First-principles data

[DFT (PBEsol)] Mn23C6 [Fm-3m], at 4.5 GPa (remark: doubtful): volume per atom = 9 Å3/atom; vs lab value: Mn23C6 (Fm-3m) at ambient pressure: volume 10.25 Å³/atom (298 K, diffraction)
[r2SCAN+D3(BJ)] C10H10Br4 [P2_1/c]: volume per atom = 12 Å3/atom; vs lab value: volume 12.87 Å³/atom (298 K, diffraction)
[DFT (PBEsol)] Ni3PtCo2Fe4 [Amm2]: volume per atom = 11 Å3/atom
[DFT (PBEsol)] Sc8TeO3 [I4mm]: volume per atom = 19 Å3/atom
[DFT (PBEsol)] SrHg4As2 [R-3m]: volume per atom = 24 Å3/atom
[DFT (PBEsol)] CaScAgTe3 [Cmcm]: volume per atom = 27 Å3/atom
[SevenNet-0 (machine-learned potential)] CrV2ZnN [P4/mmm]: volume per atom = 12 Å3/atom
[SevenNet-0 (machine-learned potential)] LiOsBi2O6 [R3]: volume per atom = 13 Å3/atom
[PET-OMAD-S+D3(BJ) (machine-learned potential)] Cd2HgS2Se [R3m]: volume per atom = 25 Å3/atom
[DFT (PBEsol)] BeSe2 [C2/m], at 2 GPa: volume per atom = 18 Å3/atom
[r2SCAN meta-GGA] NaSr3Pd [I4mm]: volume per atom = 44 Å3/atom
[HSE06 hybrid DFT] TaZrK2O6 [Fm-3m]: volume per atom = 14 Å3/atom